First-principles data

chromic oxide (R-3c, rhombohedral) | PBEsol+U | largest on-site spin moment 2.847 μ_B; vs expt.: ordered moment = 2.76 μB (for Cr, extrapolated to 0 K)
Hf4CN (Cmmm, orthorhombic) | PBEsol | density of states within about 0.2 eV of the Fermi energy 0.480 states/eV per atom | Voigt–Reuss–Hill shear modulus 106.4 GPa | VRH-averaged elastic modulus E 271.3 GPa
wurtzite BP (P63mc), (11-20) surface, 6.3 Å film | r2SCAN | ionization potential (IP) 5.87 eV
Ru2Pt (Immm, orthorhombic), neutral Ru antisite on the Pt site (Ru_Pt), 27-atom host supercell | PBE | density of states within about 0.4 eV of the Fermi energy 0.907 states/eV per atom
TiNbC2 (P4/mmm, tetragonal), (110) slab, 11.0 Å thick film | PET-OMAD-S (machine-learned potential) | surface formation energy 1.69 J m-2
Cu3TaSeS3 (R3m, rhombohedral) | LDA | average electron effective mass 1.20 mₑ
Ba2HfZrO6 (P4/mmm), N substituting for O (next to 2 Hf), 1 in 18 | PBEsol | total spin magnetic moment of the cell 1.002 μ_B
BaCa5 (C2/m, monoclinic), (010) slab, 12.0 Å thick film | r2SCAN | WF 2.88 eV
CuScW2O8 (C2/c) | r2SCAN (remark: doubtful: it includes the strain energy of another functional's geometry) | formation energy per atom -2.44 eV atom⁻¹
ordered AlAs0.75P0.25 (P-43m, cubic) | PBEsol+D3(BJ) | average electron effective mass 0.29 mₑ
zinc-blende hafnium monocarbide (F-43m, cubic), (110) slab, 14.3 Å thick film | LDA (remark: doubtful: it includes the strain energy of another functional's geometry) | surface formation energy 2.24 J m-2; vs expt.: HfC (phase not stated): mean surface energy = 2.13 J/m² (1723 K, multiphase equilibrium)
2H-WTe2 (P63/mmc), sheet, 3 layers | LDA (VWN) | theoretical band gap 0.91 eV; vs expt.: WTe2 (6-layer polytype, Pmn21): band gap = 0.03 eV (film, doped, 2 layers, 10 K, ARPES)
indium(III) arsenide, (110) slab, 12.9 Å thick film | MACE-MPA-0 (machine-learned potential) | surface formation energy 0.47 J m-2; vs expt.: surface energy = 0.43 J/m² (single crystal, (110) face, indentation)
SiGe5N8 (Cc), neutral Ge vacancy (site 5 of 5), 28-atom cell, from the pure elements | r2SCAN (remark: doubtful: it includes the strain energy of another functional's geometry) | E_f 9.00 eV
ordered Ga0.5Al0.5N, slab model of the (110) surface, approximately 8 Å thick, {100} in cubic notation, with yttrium replacing the outermost aluminum | PBEsol (remark: doubtful) | WF 1.97 eV
SiO2 (C2221), (110) surface, 4.3 Å film | PBE+D3(BJ) | electron affinity χ 2.72 eV; vs expt.: SiO2 (amorphous): electron affinity = 0.9 eV (300 K, approximate)
CaIrO3 (Cmcm), N substituting for O (5-fold site), 1 in 18 | PBEsol | density of states within about 0.4 eV of the Fermi energy 0.487 states/eV per atom | spin polarisation in the vicinity of the Fermi level -3.59 % | total spin magnetic moment of the cell 1.855 μ_B | largest on-site spin moment 0.257 μ_B
La3Si2 (P4/mbm), Ge substituting for Si, 1 in 12 | LDA | energy of substitution -0.29 eV
LaSi2NbO8 (I-4m2) | BLYP | theoretical band gap 2.17 eV
Ba2OI2 (Ibam, orthorhombic), Se on the I site (Se_I), with 12.5% selenium | PBE+D3 | theoretical widest DOS gap near the Fermi level EF 2.406 eV | theoretical HOMO-LUMO gap 0.597 eV
GeCrTe3 (R-3, rhombohedral), two-dimensional crystal, 2 ML | PBE+D3(BJ) | cleavage energy Ecl 0.45 J m-2
Sr3Si6N2O12 (P-3, trigonal) | r2SCAN+rVV10 (remark: doubtful: it includes the strain energy of another functional's geometry) | formation energy per atom -2.99 eV atom⁻¹
ordered InTe0.5Se0.5 (R3m, rhombohedral), two-dimensional crystal, 1 monolayer | r2SCAN+rVV10 (remark: doubtful: it includes the strain energy of another functional's geometry) | formation energy per atom -0.47 eV atom⁻¹
CdZnSeTe (R3m, rhombohedral), (11-20) slab, 8.8 Å thick film | HSE06@PBE | ionization potential (IP) 6.01 eV